DFT results

DFT (PBEsol) gives TiCrMo₂C₂N₂ [P-3m1] (superlattice with 2/2 periodicity) a crystal density of 7.524 g/cm^3, an average nearest-neighbour interatomic distance of 2.101 angstrom, a lattice parameter a of 2.819 angstrom, a unit-cell parameter c of 22.05 angstrom, an average distance between Cr and its 6 nearest neighbours of 2.045 angstrom and an average distance between Ti and its 6 nearest neighbours of 2.153 angstrom.
rev-vdW-DF2 gives LiTlBr₂Cl₂ [Cm] (superlattice with 1/1 periodicity) a crystal density of 4.671 g/cm^3, an average nearest-neighbour interatomic distance of 2.591 angstrom, a lattice parameter a of 13.55 angstrom, a unit cell dimension b of 3.968 angstrom, a unit-cell parameter c of 6.573 angstrom and a conventional-cell β of 117.2 degrees.
r²SCAN+rVV10 predicts that GeIBr [P-3m1] (superlattice with 2/2 periodicity) has a crystal density of 4.797 g/cm^3, an average nearest-neighbour interatomic distance of 2.881 angstrom, a lattice parameter a of 4.119 angstrom, a unit-cell parameter c of 13.17 angstrom, an average distance between I and its 3 nearest neighbours of 2.987 angstrom and an average distance between Br and its 3 nearest neighbours of 2.829 angstrom.
DFT (r2SCAN) predicts that ZnCdS2 [P4/mmm] (3 + 3 superlattice) has a crystal density of 5.443 g/cm^3, an average nearest-neighbour interatomic distance of 2.523 angstrom, a lattice parameter a of 3.758 angstrom, a unit-cell parameter c of 15.67 angstrom, an average distance between Cd and its 6 nearest neighbours of 2.691 angstrom and an average distance between Zn and its 6 nearest neighbours of 2.595 angstrom.
DFT (r2SCAN) predicts that Zr₆CdIn [Pm-3] (superlattice with 1/1 periodicity) has a crystal density of 7.213 g/cm^3, an average nearest-neighbour interatomic distance of 2.888 angstrom, a lattice parameter a of 5.628 angstrom, an average distance between In and its 12 nearest neighbours of 3.149 angstrom and an average distance between Cd and its 12 nearest neighbours of 3.144 angstrom.
DFT (r2SCAN) gives AlB2-type WB₂ a crystal density of 13.00 g/cm^3, an average nearest-neighbour interatomic distance of 1.961 angstrom, a lattice parameter a of 3.006 angstrom, a unit-cell parameter c of 3.354 angstrom and an average distance between W and its 12 nearest neighbours of 2.413 angstrom. When it is measured, a = 3.02, c = 3.05 Å (diffraction). When WB2 (hexagonal) is measured, the density is 12.75 g/cm³.
DFT (PBEsol) predicts that TaNbFe₂Ni₄ [Pmma] (superlattice with 2/2 periodicity) has a crystal density of 10.88 g/cm^3, an average nearest-neighbour interatomic distance of 2.511 angstrom, a lattice parameter a of 5.027 angstrom, a unit cell dimension b of 3.746 angstrom, a unit-cell parameter c of 10.05 angstrom and an average distance between Ta and its 12 nearest neighbours of 2.560 angstrom.
DFT (PBEsol) gives K₂BiSbS₂Te₂ [P2₁/m] (superlattice with 2/2 periodicity) a crystal density of 4.969 g/cm^3, an average nearest-neighbour interatomic distance of 2.928 angstrom, a lattice parameter a of 8.091 angstrom, a unit cell dimension b of 4.271 angstrom, a unit-cell parameter c of 14.50 angstrom and a conventional-cell β of 103.8 degrees.